Computed values

| crystal | symmetry | case | experiment | method | remark | result |
|---|---|---|---|---|---|---|
| Zr3Si3N8 | R3, rhombohedral | - | - | PBE0@PBE | - | calculated band gap 4.47 eV |
| SnSi3O8 | C2, monoclinic | ε_biax = +1% in the (001) plane | - | rigid-ion Morse (force field) | - | energy relative to the unstrained cell 0.293 meV/atom; mean in-plane stress, positive in tension 0.320 GPa |
| plumbous oxide | - | sheet, εxx = +2%, other strain components zero, x ∥ shortest lattice vector | - | DFT (PBE) | - | calculated smallest direct gap 2.388 eV |
| ScN | F-43m | on the lattice of InN | ScN (Fm-3m): bulk modulus 221 GPa (powder, synchrotron XRD in a diamond anvil cell to 53.9 GPa) | optB86b-vdW | - | bulk modulus 100 GPa |
| TiSnSr2O6 | I4/m, tetragonal | - | - | B3LYP | - | calculated smallest direct gap 5.013 eV |
| elemental cadmium | P6/mmm, hexagonal | - | - | PET-OMAD-S (machine-learned potential) | - | lowest optical phonon at the zone centre (negative if imaginary) -40.17 cm⁻¹ |
| Al5CoW2 | P4/mmm, tetragonal | uniaxially strained by +1% along [100] | - | PW91 | - | volume 14.8 Å³ per atom |
| TiMo | Cmmm | - | - | DFT-LDA | - | lowest optical phonon at the zone centre (negative if imaginary) 182.6 cm⁻¹ |
| GaInZnTe4 | C2, monoclinic | ε_biax = -1.5% in the (001) plane | - | HSE06@PBE | - | calculated smallest direct gap 1.591 eV |
| V2NbTaO10 | Pm, monoclinic | under biaxial strain of +2.4% in the (100) plane, other dimensions fixed | - | r2SCAN meta-GGA | - | energy relative to the unstrained cell 18.82 meV/atom; mean in-plane stress, positive in tension 8.999 GPa |
| AlGaO3 | R3, rhombohedral | ε_biax = +2% in the (0001) plane | - | PBE+D3 | - | mean electron mass 0.31 electron masses |
| Sn8NiPd | C222, orthorhombic | - | - | DFT (PBE) | - | density of states within about 0.2 eV of the Fermi level 0.364 states/eV per atom |
| Ga2PCl | P-6m2, hexagonal | - | - | DFT (PBE) | - | mean electron mass 0.80 electron masses |
| hafnium zirconate | Pc, monoclinic | at a pressure of 4 GPa | - | HSE06@PBE | - | calculated band gap 5.83 eV |
| ZrHfGe2O8 | Pmmm, orthorhombic | ε_biax = +1% in the (001) plane | - | DFT (PBE) | - | volume 11.7 Å³ per atom |
| carbon | Fd-3m, cubic | - | volume 5.67 Å³/atom (293 K, diffraction) | CHGNet 0.3.0+D3(BJ) (machine-learned potential) | - | volume 5.6 Å³ per atom |
| MgNaAs | P4/nmm, tetragonal | at a pressure of 1 GPa | MgNaAs (P4/nmm) at ambient pressure: a = 4.422, c = 7.138 Å (diffraction) | DFT (PBEsol) | - | lattice constant a 4.337 Å; lattice constant c 7.057 Å; density 3.058 g/cm³; mean distance to the nearest neighbour 2.753 Å; shortest distance from Na to its first shell of neighbours 2.922 Å; longest distance from Na to its first shell of neighbours 3.606 Å |
| ZrHf3O8 | P-42m, tetragonal | ε_biax = +1% in the (001) plane | - | DFT (PBE) | doubtful | hole mass (harmonic mean over directions) 1.406 m_e |
| NbZrBaKO6 | F-43m, cubic | ε_biax = +1.6% in the (001) plane | - | HSE06@PBE | - | calculated band gap 4.12 eV |
| TaAg | Cmmm | - | - | r2SCAN meta-GGA | without LO-TO splitting | top optical phonon 163 cm⁻¹ |
| wurtzite CdSe | P63mc | - | volume 28.05 Å³/atom (diffraction) | DFT (PBEsol) | - | volume 28.3 Å³ per atom |
| AlB2-type chromium diboride | P6/mmm, hexagonal | - | - | RPBE | - | net moment 0.29 μB per atom |
| ZrTiNb2N4 | R3m | +2% biaxial strain in the (0001) plane | - | r2SCAN meta-GGA | - | density of states within about 0.2 eV of the Fermi level 0.398 states/eV per atom; mean in-plane stress, positive in tension 8.957 GPa |
| Nb2TaZr2N5 | R3m, rhombohedral | - | - | DFT (PBE) | - | density of states within about 0.2 eV of the Fermi level 0.404 states/eV per atom |